Simulation summary

KCuMoN2 (P-4m2), ε_[100] = -1%, uniaxial
functional: GGA-PBE
lattice constant c: 6.269 Å
density: 4.506 g/cm³
mean distance to the nearest neighbour: 2.203 Å
shortest distance from Cu to its first shell of neighbours: 2.041 Å
longest distance from Cu to its first shell of neighbours: 2.058 Å
mean transverse strain: 0.295 %

NbWTe4 (P-6m2), -2% uniaxial strain along [11-20]
functional: rev-vdW-DF2
lattice constant c: 13.99 Å
density: 8.449 g/cm³
mean distance to the nearest neighbour: 2.763 Å
shortest distance from Nb to its first shell of neighbours: 2.787 Å
longest distance from Nb to its first shell of neighbours: 2.800 Å
mean transverse strain: 0.621 %

Sr2Br3I (P-6m2), +0.75% biaxial strain in the (10-10) plane
functional: DFT-LDA
lattice constant c: 12.00 Å
density: 3.278 g/cm³
mean distance to the nearest neighbour: 2.950 Å
shortest distance from Br to its first shell of neighbours: 2.885 Å
longest distance from Br to its first shell of neighbours: 2.969 Å
strain normal to the (10-10) plane: -0.739 %

NaCuO (I4/mmm), ε_[100] = -3%, uniaxial
functional: GGA-PBE
lattice constant c: 4.767 Å
density: 3.665 g/cm³
mean distance to the nearest neighbour: 2.022 Å
shortest distance from O to its first shell of neighbours: 1.845 Å
longest distance from O to its first shell of neighbours: 1.848 Å
mean transverse strain: 0.925 %
expt.: unstrained NaCuO (I4/mmm): a = 8.87, c = 4.67 Å (diffraction)

In2GaAlP4 (I-4), -1% biaxial strain parallel to (100)
functional: GGA-PBEsol
lattice constant c: 11.16 Å
density: 4.168 g/cm³
mean distance to the nearest neighbour: 2.400 Å
shortest distance from Ga to its first shell of neighbours: 2.355 Å
longest distance from Ga to its first shell of neighbours: 2.356 Å
strain normal to the (100) plane: 1.026 %

RhHgPb4 (I422), ε_[100] = -0.75%, uniaxial
functional: r²SCAN
lattice constant c: 5.753 Å
density: 12.34 g/cm³
mean distance to the nearest neighbour: 3.015 Å
shortest distance from Rh to its first shell of neighbours: 2.877 Å
longest distance from Rh to its first shell of neighbours: 3.107 Å
mean transverse strain: 0.284 %

FeCo2Ni (P4/mmm), ε_[100] = +1%, uniaxial
functional: DFT-LDA
lattice constant c: 3.422 Å
density: 9.477 g/cm³
mean distance to the nearest neighbour: 2.421 Å
shortest distance from Fe to its first shell of neighbours: 2.421 Å
longest distance from Fe to its first shell of neighbours: 2.439 Å
mean transverse strain: -0.386 %

BaCl2 (P-3m1)
functional: PBE+D3(BJ)
remark: doubtful
lattice constant c: 5.359 Å